Computed values

At the r2SCAN+rVV10 level, YSnTe (P4/nmm) shows a cell volume per atom of 28 Å³/atom.
According to r2SCAN, Cs3KRu2O8 (P-3m1) has a cell volume per atom of 21 Å³/atom.
In the lab, ZnV2O4 (Fd-3m) shows a volume of 10.62 Å³/atom (diffraction). At the r2SCAN+U level, ZnV2O4 (P1) shows a cell volume per atom of 11 Å³/atom.
At the r2SCAN+rVV10 level, C18H12ClN5 (P-1) shows a cell volume per atom of 10 Å³/atom.
According to r2SCAN, tetragonal AuCo2Nb2 (P4/mbm, no. 127) has a cell volume per atom of 15 Å³/atom.
According to r2SCAN+rVV10, Au2In2SeS3 (C2) has a cell volume per atom of 25 Å³/atom.
According to r2SCAN, orthorhombic CrIn2O8Te (Cmmm, no. 65) has a cell volume per atom of 12 Å³/atom.
According to r2SCAN+rVV10, monoclinic Cl3Cs6HI2 (C2/m, no. 12) has a cell volume per atom of 45 Å³/atom.
At the r2SCAN level, orthorhombic IrSi3V12 (Pmmm, no. 47) shows a cell volume per atom of 13 Å³/atom.
At the r2SCAN+rVV10 level, KTl3Br4 (Cmmm) shows a cell volume per atom of 36 Å³/atom.
According to r2SCAN, triclinic BaN3W (P1, no. 1) has a cell volume per atom of 19 Å³/atom.
Measurements on AgReO4 (I41/a) find a volume of 14.18 Å³/atom (297 K, diffraction). At the r2SCAN level, AgReO4 (Pmn21) shows a cell volume per atom of 16 Å³/atom.
According to r2SCAN, orthorhombic ClHI2K2O6 (Pca21, no. 29) has a cell volume per atom of 18 Å³/atom.
According to r2SCAN, tetragonal Al3Au4La2Mg (P-4m2, no. 115) has a cell volume per atom of 21 Å³/atom.
At the r2SCAN level, tetragonal AlGa4La2Pt3 (P-4m2, no. 115) shows a cell volume per atom of 20 Å³/atom.
According to r2SCAN, trigonal Ag2Cs3F9In (P-3m1, no. 164) has a cell volume per atom of 18 Å³/atom.
According to r2SCAN, monoclinic In3S6Y (P21/m, no. 11) has a cell volume per atom of 22 Å³/atom.
According to r2SCAN, rhombohedral AgAu2La4Pd (R-3m, no. 166) has a cell volume per atom of 26 Å³/atom.
According to r2SCAN+rVV10, CsRbAs2P (Fmmm) has a cell volume per atom of 36 Å³/atom.
At the r2SCAN level, orthorhombic Ga4LaSc3 (Pmma, no. 51) shows a cell volume per atom of 21 Å³/atom.
At the r2SCAN level, monoclinic Br2F4K2Ru (C2/m, no. 12) shows a cell volume per atom of 22 Å³/atom.
At the r2SCAN+rVV10 level, orthorhombic BiCsHgTe3 (Cmcm, no. 63) shows a cell volume per atom of 37 Å³/atom.
According to r2SCAN, rhombohedral CuF8Li5 (R-3m, no. 166) has a cell volume per atom of 10 Å³/atom.
At the r2SCAN+rVV10 level, C10H14Cl3NO5 (P21) shows a cell volume per atom of 10 Å³/atom.
In experiments on C3H5N4NaO6 (P21/c), the volume is 10.30 Å³/atom (150 K, diffraction). At the r2SCAN+rVV10 level, monoclinic C3H5N4NaO6 (P21/c, no. 14) shows a cell volume per atom of 10 Å³/atom.
According to r2SCAN, monoclinic OsSbSe (P21/c, no. 14) has a cell volume per atom of 20 Å³/atom.
According to r2SCAN, tetragonal Ca2MgP3Rh4 (P-4m2, no. 115) has a cell volume per atom of 16 Å³/atom.
According to r2SCAN, orthorhombic Fe3Pd2Rh3 (Immm, no. 71) has a cell volume per atom of 14 Å³/atom.
According to r2SCAN, rhombohedral AgAl2Zn (R-3m, no. 166) has a cell volume per atom of 16 Å³/atom.
According to r2SCAN, Cs3RbMo2O8 (P-3m1) has a cell volume per atom of 23 Å³/atom.
According to r2SCAN, triclinic Mg4O9Sb2 (P-1, no. 2) has a cell volume per atom of 11 Å³/atom.
At the r2SCAN level, orthorhombic CdO8TeZr2 (Cmmm, no. 65) shows a cell volume per atom of 13 Å³/atom.